- Ba$_2$GeSe$_5$Y in Cmc2$_1$, #36: r2SCAN+rVV10 volume 29 Å³ per atom
- Ca16Mg12Zn in Cm: r²SCAN volume 32 Å³ per atom
- Au$_2$Pd$_5$Y in I4/mmm, #139: r²SCAN volume 17 Å³ per atom
- MnSbSe$_2$ in P2$_1$/m, #11: r2SCAN+rVV10 volume 25 Å³ per atom
- Ag$_2$Bi$_2$Na$_3$Rb in Pm, #6: r2SCAN+rVV10 volume 30 Å³ per atom
- EuF$_3$Fr in Pm$\bar{3}$m, #221: r²SCAN volume 22 Å³ per atom
- KCdPuBr6 in P-31c: r2SCAN+rVV10 volume 35 Å³ per atom
- C$_{12}$H$_{34}$Cl$_6$O$_{14}$Tb$_2$ in P$\bar{1}$, #2: r2SCAN+rVV10 volume 9 Å³ per atom
- Mg$_2$Na$_3$PaTe$_6$ in C2/m, #12: r2SCAN+rVV10 volume 30 Å³ per atom
- GaPt$_2$SrZn in I$\bar{4}$m2, #119: r²SCAN volume 20 Å³ per atom
- Cs$_3$I$_6$La in P4$_2$/m, #84: r2SCAN+rVV10 volume 48 Å³ per atom
- Cu$_4$HfSc in P4/mmm, #123: r²SCAN volume 15 Å³ per atom
- Ag$_2$Au$_9$In in P4/mmm, #123: r²SCAN volume 18 Å³ per atom
- GeY$_3$Zn$_3$ in Imm2, #44: r²SCAN volume 22 Å³ per atom
- P$_2$Rb$_3$S$_8$Sm in P2$_1$, #4: r2SCAN+rVV10 volume 26 Å³ per atom
- CsRbUO4 in I4mm: r²SCAN volume 20 Å³ per atom
- P$_7$Rh$_{12}$Y$_2$ in P$\bar{3}$, #147: r²SCAN volume 14 Å³ per atom
- YNi5Si2 in Immm: r²SCAN volume 13 Å³ per atom
- K$_2$O$_6$PSb in Pnma, #62: r²SCAN volume 15 Å³ per atom [expt.: volume = 15.32 Å³/atom (diffraction)]
- CrF$_8$Rb$_2$ in C2/m, #12: r²SCAN volume 19 Å³ per atom
- BrIrTe$_2$ in R3m, #160: r2SCAN+rVV10 volume 30 Å³ per atom
- CoIr$_3$ in P$\bar{6}$m2, #187: r²SCAN volume 14 Å³ per atom
- C$_{17}$H$_{19}$ClO in P$\bar{1}$, #2: r2SCAN+rVV10 volume 9 Å³ per atom
- HfNp$_3$O$_{12}$Rb$_2$ in R$\bar{3}$m, #166: r²SCAN volume 18 Å³ per atom